formula  symmetry  case  experiment  functional  V/N [A^3/atom]
tantalum vanadium oxide (TaVO5)  #6  -  TaVO5 (Pnma): volume 16.19 Å³/atom (diffraction)  PBE  12.9
δ-WN  #187  -0.8% uniaxial strain along [1-100]  unstrained WN (P-6m2): volume 10.23 Å³/atom (diffraction)  SevenNet-0 (machine-learned potential)  10.4
zinc telluride (ZnTe)  #180  -  ZnTe (F-43m): volume 28.22 Å³/atom (diffraction)  r²SCAN  26.0
SrHfBi2Sb4  P4/mmm  at 2 GPa  -  MACE-MPA-0 (machine-learned potential)  27.2